AsBiLu<sub>2</sub> (P4/nmm) | DFT-PBEsol | formation energy from the elements -0.67 eV/atom
HfSnO<sub>4</sub> (hafnium tin oxide) (P-3m1) | MGGAC | directional harmonic mean hole mass ⟨1/m<sub>h</sub>*⟩⁻¹ 3.071 m_e
NpSe2 (P4/nmm) | DFT-PBEsol | theoretical density 10.12 g/cm^3 | mean distance to the closest neighbouring atom 2.905 Å | a 4.038 Å | cell parameter along the c axis 7.949 Å | average distance from the Se site to its first coordination shell 2.918 Å
K<sub>4</sub>NiPtSe<sub>4</sub> (potassium nickel platinum selenide) (Cm) | DFT (r2SCAN) (remark: doubtful: it includes the strain energy of another functional's geometry) | formation energy from the elements -1.00 eV/atom
intermetallic Ru<sub>3</sub>Cu<sub>2</sub>Co<sub>7</sub> (P3m1) | PET-OMat-S (machine-learned potential) | Voigt–Reuss–Hill shear modulus 94.53 GPa | VRH-averaged elastic modulus E 242.3 GPa | stiffness matrix element C11 335.9 GPa | stiffness matrix element C12 133.4 GPa | stiffness matrix element C13 101.6 GPa | stiffness matrix element C33 321.2 GPa
WS2 (P-6m2), at 1.5 GPa | HSE06+D3 | calculated E<sub>g</sub> (direct) 2.456 eV | directional harmonic mean hole mass ⟨1/m<sub>h</sub>*⟩⁻¹ 0.761 m_e [experiment: WS2 (phase not stated) at ambient pressure: smallest direct gap = 2.06 eV (77 K, A exciton transition energy, exciton binding not added); WS2 (single layer, P63/mmc): hole mass = 0.4 m_e (monolayer, film, 110 K, ARPES)]
MoCl<sub>6</sub> (molybdenum chloride) (P-31m) | r2SCAN+D3(BJ) | atomic volume 24.6 Å3/atom
AgSe (silver selenide) (I4/m), -1.2% uniaxial strain along [001] | PET-OMAD-S (machine-learned potential) | energy difference ΔE with respect to the unstrained lattice 1.448 meV per atom | stress along the uniaxial loading direction (positive for tension) -1.646 GPa